When Ta2O5 in Pmmn is calculated with HSE06@PBE, the computed VBM–CBM gap is 4.09 eV. Experiment gives Ta2O5 (phase not stated) a band gap of 3.9 eV.
We ran PBE+U on MnV2SnO6 in P21/m and found that its atomic volume is 11.1 Å³ per atom.
We ran PBE+D3(BJ) on ZrBr4 in P2/c and found that its atomic volume is 32.3 Å³ per atom.
We ran DFT (r2SCAN) on NaI in Fm-3m (at 1 GPa) and found that its melting temperature T_m is 1137 K. Experimentally, NaI (rock-salt, Fm-3m) at ambient pressure has a melting point of 661 °C.
We ran SevenNet-l3i5 (machine-learned potential) on Ti5AlSiC3 in R3m and found that its atomic volume is 12.9 Å³ per atom.
When ilmenite-type CaSnO3 is calculated with DFT-PBE, the atomic volume is 13.8 Å³ per atom. Experiment gives it a volume of 13.29 Å³/atom (diffraction).
When Mn2FeNi5 in Pmmm is calculated with DFT-PBEsol, the net magnetization is 1.28 μ_B/atom.
We ran PET-MAD-S 1.6 (machine-learned potential) on cubic perovskite CsZnF3 (remark: without LO-TO splitting) and found that its ω_max(Γ) is 292 cm⁻¹.
We ran DFT-PBEsol on ordered InAs0.75P0.25 in P-43m (+1.5% uniaxial strain along [001]) and found that its E(ε) − E(0) is 0.838 meV per atom and its longitudinal stress in uniaxial tension (+) or compression (−) is 0.725 GPa.
We ran PET-OMAD-S (machine-learned potential) on SrZrGe2Si2 in Imm2 and found that its formation energy per atom is -0.38 eV/atom.
We ran DFT-PBEsol on Sc2AlAs3 in P-6m2 and found that its formation energy per atom is -0.89 eV/atom.
We ran PBE0 on ordered InTe0.5S0.5 in Fmmm (-0.8% uniaxial strain along [001]) and found that its computed lowest direct bandgap is 0.857 eV.
We ran DFT-PBE on Sn4CSi3 in Pmm2 and found that its formation energy per atom is 0.42 eV/atom.
We ran MACE-MPA-0+D3(BJ) (machine-learned potential) on ordered Sc0.6Ga0.4N in C2/m (-1.5% biaxial strain in the (001) plane) and found that its E(ε) − E(0) is 6.556 meV per atom and its average in-plane normal stress (+ tensile, − compressive) is -6.843 GPa.
We ran rigid-ion Morse (force field) on ordered Ba0.5Ca0.5TiO3 in I-42m (remark: doubtful) and found that its polycrystalline shear modulus in the Voigt-Reuss-Hill approximation is 95.36 GPa, its VRH Young's modulus is 240.7 GPa, its isotropic Poisson ratio (VRH) is 0.262, its polycrystalline longitudinal sound velocity is 7.656 km s⁻¹, its transverse elastic wave velocity in the polycrystal is 4.349 km s⁻¹ and its θ_D^el is 626.0 K.
When TaAl3 in P4/mmm is calculated with PET-OMAD-S (machine-learned potential), the atomic volume is 16.3 Å³ per atom. In experiments on TaAl3 (I4/mmm), the volume is 15.75 Å³/atom (293 K, diffraction).
We ran GW (G₀W₀@LDA) on ordered Mg0.5Hg0.5I2 in P-4m2 (-0.75% biaxial strain in the (001) plane) and found that its computed VBM–CBM gap is 2.93 eV.
We ran RPBE on RuCo2NiSi8 in P4/mmm and found that its atomic volume is 13.8 Å³ per atom.
When Cs4SnS4 in P-43m is calculated with DFT-PBE, the lowest optical phonon frequency at Γ (imaginary shown as negative) is 26.41 cm⁻¹.
We ran GFN1-xTB (tight binding) on Ge5Si in P3m1 (-2% biaxial strain in the (0001) plane) and found that its computed VBM–CBM gap is 0.00 eV.
When FeCo3 in Pmm2 (-2% biaxial strain in the (010) plane) is calculated with SevenNet-l3i5 (machine-learned potential), the E(ε) − E(0) is 6.516 meV per atom and the average in-plane normal stress (+ tensile, − compressive) is -4.608 GPa.
When ordered MoSTe0.5Se0.5 in P3m1 (-1% uniaxial strain along [11-20]) is calculated with rev-vdW-DF2, the E(ε) − E(0) is 1.198 meV per atom and the longitudinal stress in uniaxial tension (+) or compression (−) is -1.808 GPa.
When BiCuSeO in P4/nmm (at 16 GPa) is calculated with DFT (LDA), the atomic volume is 14.7 Å³ per atom.
When cubic perovskite SrTiO3 (+1% biaxial strain in the (001) plane) is calculated with DFT-PBE, the E(ε) − E(0) is 2.382 meV per atom and the average in-plane normal stress (+ tensile, − compressive) is 3.313 GPa.